DFT results

| Compound | Symmetry | Case | experiment | Theory | Result |
|---|---|---|---|---|---|
| SiO2 | P6322 | Fe substituting for Si, 1 in 12 | - | r²SCAN | length of lattice vector a 5.050 angstrom; lattice parameter c 8.671 angstrom; doped-site bond distance d_avg, averaged over the 4 nearest neighbours 1.784 angstrom; change in average atomic volume 1.289 % |
| AgCu2PS4 | Pmn2_1 | - | a = 7.632, b = 6.292, c = 6.176 Å (single crystal, 293 K, single-crystal X-ray diffraction, on the paper's own axes) | HSE | length of lattice vector a 7.691 angstrom; b-axis lattice constant 6.311 angstrom; lattice parameter c 6.206 angstrom; volumetric mass density 4.345 g/cm³; nearest-neighbor distance averaged over all atoms 2.180 angstrom; mean interatomic distance between phosphorus and its 4 nearest neighbouring atoms 2.057 angstrom |